Calculated properties

## monoclinic Nd2Cr3O12 (space group C2/c, monoclinic)
r2SCAN+U results
remark: 4f levels left out
theoretical band gap: 2.54 eV

## monoclinic Bi2Te3 (space group C2/m, monoclinic)
optB86b-vdW results
theoretical band gap: 0.00 eV
measured: Bi2Te3 (tetradymite-type, R-3m): band gap 0.13 eV (300 K)

## trigonal CdSnTe2 (space group P3m1, trigonal)
DD-RSH-CAM with spin-orbit coupling results
theoretical band gap: 1.12 eV

## orthorhombic K2Sn2O3 (space group Pmmn, orthorhombic)
hybrid DFT (HSE06) results
theoretical band gap: 1.76 eV

## hexagonal ZrBr2 (space group P63/mmc, hexagonal)
hybrid DFT (HSE06) results
theoretical band gap: 1.08 eV

## orthorhombic Be2Ge3O8 (space group Pmn21, orthorhombic)
DFT (r2SCAN) results
theoretical band gap: 2.75 eV

## rhombohedral Sc3RhO6 (space group R-3, rhombohedral)
DFT (r2SCAN) results
theoretical band gap: 2.28 eV

## SrNi2P2 (space group I4/mmm)
DFT (r2SCAN) results
theoretical band gap: 0.00 eV
measured: SrNi2P2 (Immm): band gap 0 eV (a metal, no gap)

## β-AgGaO2
DFT (r2SCAN) results
theoretical band gap: 0.72 eV
measured: band gap 2.19 eV (powder)

## orthorhombic AgSbSe (space group Pnma, orthorhombic)
hybrid DFT (HSE06) results
theoretical band gap: 0.61 eV

## Mg2Zn7V6O24 (space group I-4)
hybrid DFT (HSE06) results
theoretical band gap: 4.50 eV

## In2GaSiSe3 (space group P-3m1)
HSE06+D3 results
theoretical band gap: 1.20 eV

## cubic LiZr3TaN6 (space group Ia-3, cubic)
DFT (r2SCAN) results
theoretical band gap: 1.94 eV

## cubic Ba2PbTiO6 (space group Fm-3m, cubic)
an optimally tuned hybrid with spin-orbit coupling results
theoretical band gap: 3.17 eV

## hexagonal In3Ga9O17 (space group P63/mmc, hexagonal)
hybrid DFT (HSE06) results
theoretical band gap: 2.47 eV

## orthorhombic KScVO4F (space group Pna21, orthorhombic)
DFT (r2SCAN) results
theoretical band gap: 3.88 eV